Computed values

Within PET-OMat-S (machine-learned potential), Mg6SiSnGe (Imm2) (+1.6% biaxial strain in the (010) plane) is found to have a volume of 24 Å³/atom.
Ti5Nb (Pmmm) (+2.4% biaxial strain in the (010) plane) was studied in PBE, where its volume equals 18 Å³/atom.
Within PBEsol, Y3Si6N11 (P4bm) is found to have a volume of 12 Å³/atom.
Co3RuSi4 (R3) was studied in PBEsol, where its volume equals 11 Å³/atom.
Ti4CN3 (C2/m) was studied in LDA, where its volume equals 9 Å³/atom.
Within rVV10, Sn2PBr (Amm2) (at 1.5 GPa) is found to have a volume of 27 Å³/atom.
SnSi3O8 (C2) was studied in PBE, where its volume equals 15 Å³/atom.
PbGa2O4 (Ama2) was studied in PBEsol, where its volume equals 15 Å³/atom. Experiment gives it a volume of 15.07 Å³/atom (diffraction).
Within PET-OMAD-S (machine-learned potential), Cu6GaSi (Pmm2) is found to have a volume of 12 Å³/atom.
Mn2SnS4 (Cmmm) (-1.2% biaxial strain in the (001) plane) was studied in PBEsol, where its volume equals 18 Å³/atom.
Within PBEsol, HfTiO4 (Pmc21) is found to have a volume of 18 Å³/atom.
Within SevenNet-l3i5 (machine-learned potential), Sr2HfSnO6 (I4/m) is found to have a volume of 14 Å³/atom.
Within LDA, NbSbBr (P3m1) is found to have a volume of 23 Å³/atom.
Within EAM (force field), Fe2Pt3 (R-3m) is found to have a volume of 14 Å³/atom.
Within PBE+D3(BJ), MoReP2Cl2 (Cm) (-1.5% biaxial strain in the (100) plane) is found to have a volume of 17 Å³/atom.
Within MACE-MPA-0 (machine-learned potential), CoPdSi2 (P21/m) is found to have a volume of 13 Å³/atom.
Within r2SCAN+rVV10, Ge2GaSbTe5 (R3m) is found to have a volume of 29 Å³/atom.
Within PBEsol, Fe4Co3Ni (Cmmm) (-1% biaxial strain in the (001) plane) is found to have a volume of 11 Å³/atom.
LiAlS2 (P3m1) (-1.5% biaxial strain in the (0001) plane) was studied in PET-OMat-S (machine-learned potential), where its volume equals 20 Å³/atom.
InGaS2 (I222) was studied in PET-OMAD-S (machine-learned potential), where its volume equals 22 Å³/atom.
NbMoSe3Te (P3m1) (+1% biaxial strain in the (0001) plane) was studied in rev-vdW-DF2, where its volume equals 23 Å³/atom.
Within MACE-MPA-0 (machine-learned potential), Mo5Si3 (P63/mcm) (-2% uniaxial strain along [0001]) is found to have a volume of 14 Å³/atom. In experiments on unstrained Mo5Si3 (I4/mcm), the volume is 14.17 Å³/atom (diffraction).
Ba4InNbO8 (C2/m) was studied in PBE, where its volume equals 17 Å³/atom.
Within EAM (force field), CoAg (P4mm) is found to have a volume of 14 Å³/atom.
AlB3N4 (Imm2) (at 1.5 GPa) was studied in GFN1-xTB (tight binding) (remark: doubtful: it relaxed to a cell whose proportions differ from the given one's by over 8%), where its volume equals 11 Å³/atom.
Hf2ZrTi2N5 (Cm) was studied in PET-OMat-S (machine-learned potential), where its volume equals 11 Å³/atom.
Within CHGNet 0.3.0 (machine-learned potential), B2 FeAl (+2.4% biaxial strain in the (001) plane) is found to have a volume of 12 Å³/atom. As measured, unstrained FeAl (Pm-3m) has a volume of 12.32 Å³/atom (diffraction).
Ga7N2P3As2 (Imm2) was studied in PBEsol, where its volume equals 18 Å³/atom.
InP (+0.5% biaxial strain in the (001) plane) was studied in PBE, where its volume equals 27 Å³/atom. In experiments on unstrained InP (F-43m), the volume is 25.41 Å³/atom (diffraction).
Pt3Cd7 (Im-3m) was studied in PET-OMAD-S (machine-learned potential), where its volume equals 21 Å³/atom.
Within PBE, TeO3 (R-3c) is found to have a volume of 12 Å³/atom. As measured, it has a volume of 11.27 Å³/atom (diffraction).
InAlTe2 (R-3m) was studied in PBE, where its volume equals 29 Å³/atom.